When Ir2PdGe3 (space group P4/mmm, #123) is calculated with PET-OMat-S (machine-learned potential) (remark: without LO-TO splitting), the highest-frequency Γ mode without LO–TO splitting is 211 cm^-1.

When ScVO4 (space group Cmcm) is calculated with DFT (PBEsol), the volume per atom is 12.9 Å³/atom. In the lab, ScVO4 (I41/amd) shows a volume of 11.79 Å³/atom (296 K, diffraction).